Q: What does GW (G₀W₀@r2SCAN) give for rhombohedral RbIO3 (rubidium iodate) [R3m]?
A: The calculated smallest direct gap is 5.12 eV, the renormalisation factor Z at the valence-band maximum is 0.79, the quasi-particle pole strength at the conduction band bottom is 0.82, the calculated E_gap with SO coupling is 4.90 eV and the calculated Eg^dir (with SOC) is 4.90 eV.
Measurements on RbIO3 (R3m) find a band gap of 4.0 eV (powder) and an optical gap of 4.0 eV (at an unstated temperature).

Task: estimate the r2SCAN+U+rVV10 result for triclinic FeVO4 (iron vanadate) [P-1].
Answer: cell volume per atom 12 A^3/atom
Experiment gives FeVO4 (Cmcm) a volume of 11.86 Å³/atom (diffraction).

Q: What does DFT (r2SCAN) give for monoclinic ZrTaRu2Si2 [Pm]?
A: The stiffness matrix element C44 is 134 GPa, the stiffness matrix element C55 is 124 GPa, the stiffness matrix element C66 is 125 GPa, the stiffness matrix element C15 is 1.0 GPa, the stiffness matrix element C25 is -4.1 GPa and the stiffness matrix element C35 is 2.9 GPa.

Task: estimate the r2SCAN+rVV10 result for triclinic LaVSe4 [P-1].
Answer: first-neighbor distance r(V–Se) 2.22 angstrom and first-neighbor distance r(La–Se) 3.00 angstrom

Q: What does DFT (r2SCAN) give for monoclinic NaCuUSe4 [P21/m]?
A: The first-neighbor distance r(Cu–Se) is 2.34 angstrom, the first-neighbor distance r(U–Se) is 2.74 angstrom and the first-neighbor distance r(Na–Se) is 2.98 angstrom.

Task: estimate the DFT (r2SCAN) result for rhombohedral MgHf3Fe8 [R3m].
Answer: ΔHf -0.1 eV per atom

Q: What does DFT (r2SCAN) give for tetragonal ErTiSi [P4/nmm]?
A: The resistivity–mean free path product along the worst axis is 61.6 ×10⁻¹⁶ Ω m² and the current spin polarisation P is -8 %.

Q: What does DFT (r2SCAN) give for CaAlO(BO3) [Ccc2]?
A: The electron effective mass m* is 0.54 m_0.

Task: estimate the r2SCAN shifted to the HSE06 gap result for orthorhombic Mg2PuIrO8 [Cmmm].
Answer: long-wavelength refractive index 3.07, high-frequency dielectric constant 9.43, refractive index n (λ = 589 nm) 2.69, long-wavelength birefringence 1.454, optical anisotropy Δn (589 nm) 0.992 and energy at which direct absorption first reaches 1 per micrometre 0.90 eV

Q: What does DFT (r2SCAN) give for Sc6Ni5Ge [Cmmm]?
A: The absorption cross section per unit volume of a small sphere in water from 400 to 700 nm is 16 μm²/μm³ and the absorption cross section per unit volume of a small sphere in water from 700 to 1350 nm is 12 μm²/μm³.

Q: What does DFT (r2SCAN) give for BaPd4SnP2 [P4/mmm]?
A: The electric field gradient (EFG) Vzz at barium nuclei is -7.73 ×10²¹ V/m², the barium electric field gradient (EFG) asymmetry parameter is 0.00, the Ba quadrupolar coupling constant CQ (absolute value) is 44.1 MHz, the highest NQR transition frequency for Ba is 22.1 MHz, the electric field gradient (EFG) Vzz at tin nuclei is -4.65 ×10²¹ V/m² and the tin electric field gradient (EFG) asymmetry parameter is 0.00.

Task: estimate the r2SCAN+rVV10 result for Tb6FeBi2 [P-62m] (remark: metallic, and in good metals electrons carry most of the heat).
Answer: ratio of bulk modulus to shear modulus 1.92, P-wave velocity VP 3.27 km/s, shear sound velocity 1.81 km/s, average sound velocity 2.02 km/s, characteristic Debye temperature Θ 198 K and minimum lattice thermal conductivity 0.42 W/(m·K)

Q: What does DFT (r2SCAN) give for orthorhombic Sc2C (discandium carbide) [Cmcm]?
A: The reflectivity at 450 nm is 33 %, the reflectivity at 550 nm is 40 %, the reflectivity at 633 nm is 43 % and the reflectivity at 650 nm is 43 %.

Task: estimate the DFT (r2SCAN) result for Rb2CdP2O7 [P21/c].
Answer: rigidity modulus 15.2 GPa, E 40.0 GPa, Poisson's ratio ν 0.31, density 3.63 g cm⁻³, bulk modulus of elasticity 33.9 GPa and universal anisotropy factor AU 0.78

Task: estimate the DFT (r2SCAN) result for monoclinic Rb2CmTe3O12 [C2/m].
Answer: cell volume per atom 16 A^3/atom

Q: What does hybrid DFT (HSE06) give for trigonal NaPrFeH6 [P3m1] (remark: 4f levels left out)?
A: The calculated bandgap is 3.0 eV.